Calculated properties

When BaSrMg₇Pt (space group P4mm) is calculated with r²SCAN, the atomic volume is 28.3 Å³ per atom. We ran HSE on B₂O₃ (space group P4₁2₁2) and found that its atomic volume is 12.8 Å³ per atom. When B2O3 (P3121) is measured, the volume is 9.05 Å³/atom (diffraction). When CrU(PO₄)₂ (space group Cm) is calculated with r2SCAN+U, the atomic volume is 11.9 Å³ per atom. When Tl₂Cu₂SnSe₄ (space group Ccce) (spin polarisation off) is calculated with r2SCAN+rVV10, the atomic volume is 24.8 Å³ per atom. We ran GGA-PBE on HfVSi (space group P4/nmm) and found that its atomic volume is 16.0 Å³ per atom. When Na₂LiScBi₂ (space group P4̄m2) is calculated with r2SCAN+rVV10, the atomic volume is 29.2 Å³ per atom. When La2CdTe4 (space group I-42d) is calculated with r2SCAN+rVV10, the atomic volume is 32.0 Å³ per atom. We ran r²SCAN on cubic Mg₂Sn and found that its atomic volume is 25.7 Å³ per atom. In experiments on Mg2Sn (Fm-3m), the volume is 25.80 Å³/atom (diffraction).